Ir substituting for Co (site 4 of 5) in RuCo5 in P-3m1 (10% Ir) was studied in GGA-PBEsol, where its density of states within about 0.4 eV of the Fermi energy equals 1.092 states/eV per atom, its degree of spin polarisation around EF equals -22.48 %, its total spin magnetic moment of the cell equals 13.85 μB and its highest spin magnetic moment among all atomic sites equals 1.688 μB.
Within HSE06 hybrid DFT, a (101)-oriented surface of Sc-Zn-In compound Sc3Zn2In in P4/mmm (9.5 Å film) is found to have a density of states within about 0.2 eV of the Fermi energy of 0.607 states/eV per atom.
Within DFT-LDA, a (10-10)-oriented surface of InAl2C (indium aluminum carbide) in P6_3/mmc (13.5 Å film) is found to have a theoretical Eg of 0.0 eV.
A (11-20)-oriented surface of Au-Cu compound Au3Cu in R-3m (8.5 Å film) was studied in r2SCAN meta-GGA, where its density of states within about 0.2 eV of the Fermi energy equals 0.305 states/eV per atom.
Within BEEF-vdW, BaPt2As2 (barium platinum arsenide) in I4/mmm is found to have a density of states within about 0.4 eV of the Fermi energy of 0.452 states/eV per atom.
Si-site In in triiron silicide (Fe3Si) in Fm-3m (12.5% In) was studied in PBEsol+DMFT, where its largest paramagnetic-state d-shell local moment at long times equals 2.335 μB and its largest instantaneous d-electron local moment equals 2.602 μB.
O-site P in La2C2N4O in C2/c (1 in 6) was studied in SevenNet-0+D3(BJ) (machine-learned potential), where its substitutional energy equals 6.6 eV.
Within GGA-PBEsol, Cu-site Pd (next to 8 Al, 5 Cu and 1 Ir) in Ir-Co-Cu-Al compound IrCo4Cu3Al8 in Pmm2 (1 in 6) is found to have a unit-cell edge length a of 2.877 angstrom, a unit-cell edge length b of 5.757 angstrom, a c-axis length of 11.80 angstrom, a mean dopant-site bond length (CN = 14) of 2.753 angstrom and a lattice volume change on a per-atom basis of 0.733 %.
A (110)-oriented surface of In3Te (indium telluride) in P4/mmm (8.3 Å film) was studied in HSE03 (remark: doubtful), where its density of states within about 0.2 eV of the Fermi energy equals 0.260 states/eV per atom.
Measurements on BaFe2P2O8 (R-3) find an ordered moment of 5 μB (for Fe, powder neutron diffraction). BaFe2P2O8 in R-3 was studied in vdW-DF-cx, where its highest spin magnetic moment among all atomic sites equals 3.558 μB.
Within r2SCAN meta-GGA, a (10-10)-oriented surface of beta-chromium heminitride (12.3 Å film) is found to have a density of states within about 0.2 eV of the Fermi energy of 0.870 states/eV per atom.
Pd-site Ag in Sr-Pd-Ni compound Sr6PdNi in P-31c (1 in 4) was studied in SevenNet-0 (machine-learned potential), where its substitutional energy equals 0.9 eV.
A (100)-oriented surface of TiGeO4 in I-4m2 (3.7 Å film) was studied in r2SCAN meta-GGA, where its electron affinity χ equals 4.5 eV.
A (001)-oriented surface of InHBr in C2/m (8.9 Å film) was studied in HSE03, where its E_vac − E_VBM equals 5.6 eV.
Within HSE06@PBE, a neutral Se interstitial in Pb4SSe3 in P4/mmm (32-atom cell) is found to have a theoretical maximum gap around the Fermi energy of 0.616 eV and a theoretical highest occupied to lowest unoccupied eigenvalue gap of 0.616 eV.
A neutral Cd vacancy (site 1 of 4) in Cd2ZnS2Te in P3m1 (36-atom cell) was studied in DSH (remark: doubtful: the k-mesh, or the interpolation on it, may be too coarse), where its theoretical maximum gap around the Fermi energy equals 1.460 eV.
A (110)-oriented surface of Co-Cu-Al compound Co3CuAl4 in P4/mmm (6.0 Å film) was studied in DFT-LDA, where its work function Φ equals 4.9 eV.
Within HSE06 hybrid DFT, the Au-Sn-Bi compound Au3SnBi2 in Fmmm is found to have a density of states within about 0.4 eV of the Fermi energy of 0.384 states/eV per atom.
A (010)-oriented surface of K2MgH3F in Immm (10.1 Å film) was studied in r2SCAN+D4, where its theoretical min. direct gap equals 3.122 eV.
Within r2SCAN meta-GGA, a (100)-oriented surface of Rb2PdSSe in Cmc2_1 (3.7 Å film) is found to have a γ_surf of 0.5 J/m^2.
Within GGA-PBEsol, TaNb3As2P2 in Cm is found to have a density of states within about 0.4 eV of the Fermi energy of 0.239 states/eV per atom and a ΔE_mix vs. Cm Nb2AsP and Cm Ta2AsP of -2.974 meV per atom.
Ti-site Zr (site 4 of 4) in Hf2Ti4NbN7 (hafnium titanium niobium nitride) in I4mm (25% Zr) was studied in DFT-LDA, where its density of states within about 0.4 eV of the Fermi energy equals 0.411 states/eV per atom.
The (11-20) surface of Bi2SbTe in R-3m (11.5 Å film) was studied in r2SCAN meta-GGA (remark: doubtful: it includes the strain energy of another functional's geometry), where its γ_surf equals 0.2 J/m^2.
A neutral Ge antisite on the Zr site in Zr2TaGe2 (zirconium tantalum germanide) in P4/mbm (40-atom cell, from the pure elements) was studied in HSE06 hybrid DFT (remark: doubtful: it includes the strain energy of another functional's geometry), where its energy of formation equals 4.2 eV.
Within vdW-DF2, Cr-site Fe in barium chromate(V) (Ba3Cr2O8) in R-3m (1 in 4) is found to have a density of states within about 0.4 eV of the Fermi energy of 0.384 states/eV per atom, a degree of spin polarisation around EF of 85.32 %, a total spin magnetic moment of the cell of 6.001 μB and a highest spin magnetic moment among all atomic sites of 2.638 μB.
Within GGA-PBEsol, Ru-site Li in Ru-Al compound Ru2Al3 in I4/mmm (10% Li) is found to have a density of states within about 0.4 eV of the Fermi energy of 0.325 states/eV per atom.
Within PBEsol+DMFT, a (001)-oriented surface of MgRuO4 (magnesium ruthenium oxide) in P2/c (10.1 Å film) is found to have a largest paramagnetic-state d-shell local moment at long times of 1.064 μB and a largest instantaneous d-electron local moment of 1.889 μB.
Within GGA-PBEsol, HfTiSn in P-62m is found to have an enthalpy of formation of -0.4 eV per atom.
Sn-site Ti in Hf2SnGeO8 in Cmm2 (1 in 4) was studied in DD-r2SCANH, where its theoretical maximum gap around the Fermi energy equals 5.043 eV and its theoretical highest occupied to lowest unoccupied eigenvalue gap equals 5.043 eV.
Within r2SCAN meta-GGA, Co-site Fe in Ti-Co-In compound Ti2CoIn in P-1 (1 in 6) (remark: doubtful: the average over energy may be far from the value at the Fermi level itself, and can even change the other way) is found to have a density of states within about 0.4 eV of the Fermi energy of 0.785 states/eV per atom.
Within OFR2, a neutral Pt vacancy (site 2 of 4) in Hf-Pt-Bi compound Hf2Pt9Bi in P4/mmm (24-atom cell, from the pure elements) (remark: doubtful: it includes the strain energy of another functional's geometry) is found to have an energy of formation of 2.1 eV.
Within PBEsol+DMFT, MnFe2Ni3 in P4/mmm is found to have a largest paramagnetic-state d-shell local moment at long times of 2.369 μB and a largest instantaneous d-electron local moment of 2.898 μB.